r2SCAN gives 2H-CuScO2 (P63/mmc) a r2SCAN-calculated ε_inf of 5.50.
r2SCAN predicts that Mg4HgS5 (R3m) has a r2SCAN-calculated ε_inf of 4.46.
r2SCAN gives KSrBiHfO6 (F-43m) a r2SCAN-calculated ε_inf of 4.43.
r2SCAN predicts that PbBr4 (P21/c) has a r2SCAN-calculated ε_inf of 4.27.
r2SCAN predicts that RhSi₂O(PO₄)₃ (P321) has a r2SCAN-calculated ε_inf of 2.72.
r2SCAN predicts that Ba₂ZnN₂ (I4/mmm) has a r2SCAN-calculated ε_inf of 6.36.
r2SCAN predicts that orthorhombic neodymium gallate has a r2SCAN-calculated ε_inf of 4.46. When NdGaO3 (Pnma) is measured, the electronic permittivity is 4.41 (along c, 295 K, infrared generalized ellipsometry).
r2SCAN gives As2TeSe2 (P21/c) a r2SCAN-calculated ε_inf of 9.18.
r2SCAN gives Cd₃Se₂S (Cc) a r2SCAN-calculated ε_inf of 6.20.
r2SCAN predicts that Ca₄Sb₂O₉ (P3̄c1) has a r2SCAN-calculated ε_inf of 3.43.
r2SCAN predicts that Nb₂Pd₃Se₈ (Pbam) has a r2SCAN-calculated ε_inf of 14.57.
r2SCAN predicts that NaInS₂ (Pna2₁) has a r2SCAN-calculated ε_inf of 4.12.
r2SCAN predicts that RbYS₂ (R3̄m) has a r2SCAN-calculated ε_inf of 4.41.
r2SCAN gives Cd2TeSe (P-4m2) a r2SCAN-calculated ε_inf of 7.15.
r2SCAN gives hexagonal tungsten disilicide (P6₂22) a r2SCAN-calculated ε_inf of 26.14.
r2SCAN predicts that Ba₂CuO₂Br (R3̄m) has a r2SCAN-calculated ε_inf of 3.61.
r2SCAN gives mercury(II) oxide (P3₂21) a r2SCAN-calculated ε_inf of 5.72.
r2SCAN gives CdZnGe₂P₄ (I4̄) a r2SCAN-calculated ε_inf of 10.80.
r2SCAN predicts that orthorhombic BVO has a r2SCAN-calculated ε_inf of 5.66.
r2SCAN gives Pb₆GeO₈ (F4̄3m) a r2SCAN-calculated ε_inf of 4.58.
r2SCAN gives Ca₆HfO₈ (Fm3̄m) a r2SCAN-calculated ε_inf of 3.39.
r2SCAN gives In₂TeSe₂ (Cc) a r2SCAN-calculated ε_inf of 8.50.
r2SCAN gives Ag₃AsSe₄ (Pmn2₁) a r2SCAN-calculated ε_inf of 10.60.
r2SCAN predicts that Ca₂HfO₄ (Pbam) has a r2SCAN-calculated ε_inf of 3.75.